DFT results

β′-molybdenum(VI) oxide in P2_1/c
functional: GGA-PBEsol
unit-cell parameter a: 7.273 Å
unit-cell parameter b: 7.630 Å
c-axis lattice parameter: 10.67 Å
crystal density: 4.399 g/cm³
average nearest-neighbor distance: 1.768 Å
β angle of the conventional unit cell: 132.8 °
experiment: a = 7.425 Å (neutron powder diffraction, on the paper's own axes); MoO3 (molybdite, Pnma): density 4.71 g/cm³ (299 K, X-ray density)